First-principles data

Within PBE+D3(BJ), CuInO₂ (space group P3m1) is found to have a density of states N(E) averaged over approximately E_F ± 0.2 eV of 0.440 states/eV per atom and a mean Fermi velocity ⟨v_F⟩ of 1.844 10⁵ m/s. Within WC, SrPtSb (space group P-6m2) (+0.75% biaxial strain in the (0001) plane) is found to have a density of states N(E) averaged over approximately E_F ± 0.2 eV of 0.473 states/eV per atom and a mean Fermi velocity ⟨v_F⟩ of 6.172 10⁵ m/s. Ti₄NbN₅ (space group R3̄m) (uniaxially strained by +3% along [0001]) was studied in LAK, where its density of states N(E) averaged over approximately E_F ± 0.2 eV equals 0.391 states/eV per atom. A sheet of MnGaAlS₄ was studied in GGA-PBE (remark: not the ground state), where its density of states N(E) averaged over approximately E_F ± 0.2 eV equals 0.249 states/eV per atom, its near-E_F spin polarization equals 22.08 % and its largest atomic spin magnetic moment equals 3.885 μB. LaNi₂Sn₂ (space group I4/mmm) was studied in GGA-PBEsol, where its density of states N(E) averaged over approximately E_F ± 0.2 eV equals 0.798 states/eV per atom. Within LDA, Ba₂RuNbO₆ (space group P4/mmm) (uniaxially strained by +1% along [110]) is found to have a density of states N(E) averaged over approximately E_F ± 0.2 eV of 0.423 states/eV per atom, a near-E_F spin polarization of -4.89 % and a largest atomic spin magnetic moment of 0.361 μB. Within LDA, Ti₃S₂Se₂Te₂ (space group C2/m) is found to have a density of states N(E) averaged over approximately E_F ± 0.2 eV of 0.378 states/eV per atom. SbO₂ (space group P4₂/mnm) was studied in PW91, where its density of states N(E) averaged over approximately E_F ± 0.2 eV equals 0.337 states/eV per atom and its structural energy difference relative to the C2/c form equals 120.4 meV atom⁻¹. Within GGA-PBEsol, antifluorite Be₂Si (+1% biaxial (001) strain at constant perpendicular cell length) is found to have a density of states N(E) averaged over approximately E_F ± 0.2 eV of 0.139 states/eV per atom, a strain energy per atom of 1.229 meV atom⁻¹ and a mean in-plane normal stress in the tension-positive convention of 2.120 GPa. TaVS₅ (space group Pm) (under an applied pressure of 1 GPa) was studied in LDA, where its density of states N(E) averaged over approximately E_F ± 0.2 eV equals 0.623 states/eV per atom. Fe₂Co₂MnNi (space group P4/mmm) was studied in AM05, where its density of states N(E) averaged over approximately E_F ± 0.2 eV equals 0.954 states/eV per atom, its near-E_F spin polarization equals -57.93 % and its largest atomic spin magnetic moment equals 3.138 μB. NbRuIrCo (space group Pmmm) was studied in RPBE, where its density of states N(E) averaged over approximately E_F ± 0.2 eV equals 0.887 states/eV per atom and its mean Fermi velocity ⟨v_F⟩ equals 3.855 10⁵ m/s. Co₂ZrSi₆ (space group P3̄m1) (+2% equibiaxial strain in (112̄0)) was studied in TPSS, where its density of states N(E) averaged over approximately E_F ± 0.2 eV equals 0.298 states/eV per atom. ZrPtNiSi₂ (space group I4̄m2) was studied in r²SCAN, where its density of states N(E) averaged over approximately E_F ± 0.2 eV equals 0.647 states/eV per atom. Within r²SCAN, a sheet of HfTeSe2 is found to have a density of states N(E) averaged over approximately E_F ± 0.2 eV of 0.059 states/eV per atom. Within GGA-PBEsol, Ti₃VSi₄ (space group Pmmm) is found to have a density of states N(E) averaged over approximately E_F ± 0.2 eV of 0.623 states/eV per atom. Zr₅Nb₃ (space group Pm) (lattice fixed to that of Ti₅Nb₃) was studied in LDA, where its density of states N(E) averaged over approximately E_F ± 0.2 eV equals 1.021 states/eV per atom. Mn₆ZnGeC₂ (space group P4/mmm) (shear strain of +2.25% between the [100] and [001] directions) was studied in GGA-PBEsol, where its density of states N(E) averaged over approximately E_F ± 0.2 eV equals 0.773 states/eV per atom, its near-E_F spin polarization equals -42.37 %, its largest atomic spin magnetic moment equals 2.137 μB, its strain energy per atom equals 1.096 meV atom⁻¹ and its σ_shear equals 1.508 GPa. Within LDA, bcc Sb is found to have a density of states N(E) averaged over approximately E_F ± 0.2 eV of 0.628 states/eV per atom, a mean Fermi velocity ⟨v_F⟩ of 13.98 10⁵ m/s, a G_H of 24.05 GPa, a modulus of elasticity (Hill average) of 64.71 GPa, a second-order elastic constant C11 of 93.08 GPa and a second-order elastic constant C12 of 57.90 GPa. Experiment gives Sb (R-3m) a shear modulus of 20.6 GPa and a Young's modulus of 75.8 GPa. Nb₂CP (space group P3m1) was studied in WC, where its density of states N(E) averaged over approximately E_F ± 0.2 eV equals 0.627 states/eV per atom and its mean Fermi velocity ⟨v_F⟩ equals 3.662 10⁵ m/s. ZrMoSe2Te2 (space group Cm) (+2% uniaxial strain along [001], other dimensions held) was studied in GGA-PBEsol, where its density of states N(E) averaged over approximately E_F ± 0.2 eV equals 0.566 states/eV per atom. Within LDA, WTaSe₃Te (space group P3m1) (-2.4% [112̄0] uniaxial strain, lateral dimensions fixed) is found to have a density of states N(E) averaged over approximately E_F ± 0.2 eV of 0.709 states/eV per atom, a strain energy per atom of 5.643 meV atom⁻¹ and a uniaxial tensile stress (negative in compression) of -2.924 GPa. Pd2InAs (space group Pmn21) was studied in r²SCAN, where its density of states N(E) averaged over approximately E_F ± 0.2 eV equals 0.278 states/eV per atom. Within LDA, Cu2ZrP2 (space group P-3m1) (-2.4% uniaxial strain along [0001]) is found to have a density of states N(E) averaged over approximately E_F ± 0.2 eV of 0.129 states/eV per atom, a strain energy per atom of 5.484 meV atom⁻¹ and a uniaxial tensile stress (negative in compression) of -4.952 GPa. Within GGA-PBE, TaVRe (space group Imma) (+2% uniaxial strain along [001]) is found to have a density of states N(E) averaged over approximately E_F ± 0.2 eV of 0.919 states/eV per atom. Within GGA-PBE, Ir is found to have a density of states N(E) averaged over approximately E_F ± 0.2 eV of 0.966 states/eV per atom, a mean Fermi velocity ⟨v_F⟩ of 7.551 10⁵ m/s, a G_H of 219.4 GPa, a modulus of elasticity (Hill average) of 544.4 GPa, a second-order elastic constant C11 of 584.5 GPa and a second-order elastic constant C12 of 232.2 GPa. Experimentally, Ir (Fm-3m) has a shear modulus of 210 GPa (fcc, 293 K), a Young's modulus of 530 GPa (fcc, approximate), a C11 of 580 GPa (single crystal, 300 K) and a C12 of 242 GPa (fcc, 298 K). RuIr₂Si₆ (space group I4/mmm) (lattice fixed to that of RuCo₂Si₆) was studied in GGA-PBEsol, where its density of states N(E) averaged over approximately E_F ± 0.2 eV equals 0.358 states/eV per atom. C54 TiSi2 (space group Fddd) (+3% biaxial strain in the (010) plane, other dimensions held) was studied in optB86b-vdW, where its density of states N(E) averaged over approximately E_F ± 0.2 eV equals 0.401 states/eV per atom. Within GGA-PBEsol, SnAsGe₂ (space group Pmm2) (under an applied pressure of 8 GPa) (remark: doubtful) is found to have a density of states N(E) averaged over approximately E_F ± 0.2 eV of 0.362 states/eV per atom. Within GGA-PBEsol, HfNbCN (space group R3m) is found to have a density of states N(E) averaged over approximately E_F ± 0.2 eV of 0.323 states/eV per atom, a mean Fermi velocity ⟨v_F⟩ of 6.813 10⁵ m/s, a directionally averaged bare plasma frequency of 6.485 eV, an intraband plasma energy for polarisation parallel to the basal plane of 7.065 eV, a Drude ħω_p (c-axis component) of 5.133 eV and an orientationally averaged ρλ figure of merit of 8.978 10⁻¹⁶ Ω m². Ca₂HfNbO₆ (space group P4/mmm) was studied in GGA-PBE, where its density of states N(E) averaged over approximately E_F ± 0.2 eV equals 0.241 states/eV per atom. Within r²SCAN, MoRu₃ (space group P6₃/mmc) (-1.5% equibiaxial strain in (0001)) is found to have a density of states N(E) averaged over approximately E_F ± 0.2 eV of 0.882 states/eV per atom and a mean in-plane normal stress in the tension-positive convention of -10.71 GPa.